Computed values

At the HSE06 level, Br4Ge19P4 in P-43n, No. 218 shows a calculated band gap of 2.3 eV.
At the r²SCAN+rVV10 level, AgBr6Cd2K in C2/c, No. 15 shows a calculated band gap of 2.4 eV.
In the lab, I6Rb2Te (P4/mnc) shows an optical gap of 1.43 eV (optical). At the HSE06 level, tetragonal I6Rb2Te in P4/mnc, No. 128 shows a calculated band gap of 2.0 eV.
According to HSE06, Cs3HfS8Y3 in R-3m, No. 166 has a calculated band gap of 2.8 eV.
At the HSE06 level, AcF6Fr2Na in Fm-3m, No. 225 shows a calculated band gap of 7.8 eV.
According to HSE06, Li3NaNiO6Te in C2, No. 5 has a calculated band gap of 4.3 eV.
At the HSE06 level, BaIrMnO6 in P312, No. 149 shows a calculated band gap of 1.7 eV.
According to HSE06, half-Heusler RuSbV has a calculated band gap of 1.2 eV.
At the HSE06 level, At2FrRb in R-3m, No. 166 shows a calculated band gap of 3.8 eV.
According to HSE06, Ag2Se4Te3 in C2/c, No. 15 has a calculated band gap of 0.0 eV.
According to HSE06, N3Sr3V in P6_3/m, No. 176 has a calculated band gap of 1.1 eV.
According to r²SCAN+rVV10, La4As2P in Cmcm has a calculated band gap of 0.0 eV.